{"formula": "monoclinic copper indium ditelluride", "sg": "C2/m", "case": "biaxial ε_∥ = +1%, (100) plane", "xc": "MACE-MPA-0 (machine-learned potential)", "cell volume per atom [A^3/atom]": 25.7, "experimental value": "unstrained CuInTe2 (I-42d): volume 29.33 Å³/atom (diffraction)"}
{"formula": "NaH6SO6F", "sg": "R3", "xc": "DFT (PBEsol)", "cell volume per atom [A^3/atom]": 8.1}